{"formula": "Cd3ZnBe2Te6", "sg": "P1", "xc": "HISS", "volume per atom [Å³ per atom]": 29.0}
{"formula": "Zr2HfSc3P6", "sg": "C2/m", "xc": "DFT (PBEsol)", "volume per atom [Å³ per atom]": 17.8}
{"formula": "Zn2Cu2MgSr", "sg": "P-3m1", "xc": "optB88-vdW", "volume per atom [Å³ per atom]": 19.5}
{"formula": "Al2PAs", "sg": "Pmc21", "case": "2 GPa", "xc": "PET-MAD-S 1.6 (machine-learned potential)", "volume per atom [Å³ per atom]": 21.2}
{"formula": "Mn3FeB2", "sg": "Fmm2", "xc": "PET-OMat-S (machine-learned potential)", "volume per atom [Å³ per atom]": 8.8}
{"formula": "Pb4BeSSe4", "sg": "R3m", "xc": "DFT (r2SCAN)", "volume per atom [Å³ per atom]": 32.3}
{"formula": "CuPd2Zn", "sg": "Fm-3m", "xc": "MACE-MPA-0 (machine-learned potential)", "volume per atom [Å³ per atom]": 14.0}
{"formula": "Sn2BaTe3", "sg": "P-3m1", "xc": "rVV10+SOC", "volume per atom [Å³ per atom]": 37.3}
{"formula": "CdZn3SeTe3", "sg": "R3m", "case": "at 4 GPa", "xc": "DFT (r2SCAN)", "volume per atom [Å³ per atom]": 26.7}
{"formula": "AgPd3Hf2", "sg": "P4mm", "case": "+0.5% uniaxial deformation along [001]", "xc": "DFT (PBEsol)", "volume per atom [Å³ per atom]": 16.9}
{"formula": "L10 PtMn", "xc": "DFT (r2SCAN)", "volume per atom [Å³ per atom]": 14.8, "experiment": "volume 13.79 Å³/atom (diffraction)"}
{"formula": "CrB-type VB", "case": "under biaxial strain of -1.2% in the (100) plane", "xc": "hybrid DFT (HSE06)", "volume per atom [Å³ per atom]": 8.6, "experiment": "unstrained VB (Cmcm): volume 9.16 Å³/atom (295 K, diffraction)"}
{"formula": "Ta5Nb3Pt2", "sg": "Amm2", "xc": "DFT (PBEsol)", "volume per atom [Å³ per atom]": 17.0}
{"formula": "AlGaAs2", "sg": "P3m1", "case": "under biaxial strain of +0.5% in the (0001) plane", "xc": "PBEsol+D3(BJ)", "volume per atom [Å³ per atom]": 22.5}
{"formula": "Cs2AgBiBr6", "sg": "Fm-3m", "case": "at 6 GPa", "xc": "PET-OMAD-S (machine-learned potential)", "volume per atom [Å³ per atom]": 30.1}
{"formula": "Ga5As4P", "sg": "Imm2", "xc": "SCAN+rVV10", "volume per atom [Å³ per atom]": 22.0}
{"formula": "MgBaPH", "sg": "P63mc", "case": "under biaxial strain of -3% in the (0001) plane", "xc": "hybrid DFT (HSE06)", "volume per atom [Å³ per atom]": 22.1}
{"formula": "Re9CN2", "sg": "P-62m", "xc": "vdW-DF3-opt2", "volume per atom [Å³ per atom]": 12.3}
{"formula": "PbSnGa2Sr3", "sg": "Imm2", "xc": "hybrid DFT (HSE06)", "volume per atom [Å³ per atom]": 31.7}
{"formula": "GaAcSrO4", "sg": "I4mm", "xc": "DFT (PBEsol)", "volume per atom [Å³ per atom]": 13.7}
{"formula": "MgZrN2", "sg": "R-3m", "xc": "DFT (PBEsol)", "volume per atom [Å³ per atom]": 11.3}
{"formula": "GaAlS3", "sg": "R32", "xc": "DFT (r2SCAN)", "volume per atom [Å³ per atom]": 17.7}
{"formula": "Al3Fe2Mn", "sg": "P4/mmm", "case": "8 GPa", "xc": "DFT (r2SCAN)", "volume per atom [Å³ per atom]": 11.6}
{"formula": "Pt3Cd", "sg": "Pm-3m", "case": "+0.8% biaxial strain in the (001) plane", "xc": "DFT (r2SCAN)", "volume per atom [Å³ per atom]": 16.1}
{"formula": "BeCd2ZnTe4", "sg": "R3m", "xc": "DFT (r2SCAN)", "volume per atom [Å³ per atom]": 30.3}
{"formula": "In2Y6Ga3Si", "sg": "I4mm", "xc": "SevenNet-l3i5 (machine-learned potential)", "volume per atom [Å³ per atom]": 23.7}
{"formula": "α-Bi2SeO5", "case": "-0.8% uniaxial deformation along [001]", "xc": "r2SCAN+D3(BJ)", "volume per atom [Å³ per atom]": 15.8, "experiment": "unstrained Bi2SeO5 (Aem2): volume 15.91 Å³/atom (293 K, diffraction)"}
{"formula": "Sr3PN", "sg": "Cm", "xc": "PBE0", "volume per atom [Å³ per atom]": 27.6}
{"formula": "RbCa2Cl5", "sg": "Immm", "case": "at 4.5 GPa", "xc": "DFT (PBEsol)", "volume per atom [Å³ per atom]": 23.2}
{"formula": "Ag5H4F", "sg": "C2/m", "xc": "DFT (r2SCAN)", "volume per atom [Å³ per atom]": 11.7}
{"formula": "Co2ZrGe", "sg": "Immm", "xc": "HISS", "volume per atom [Å³ per atom]": 13.9}
{"formula": "Nb3HfC4", "sg": "Pm-3m", "xc": "DFT-LDA", "volume per atom [Å³ per atom]": 11.1}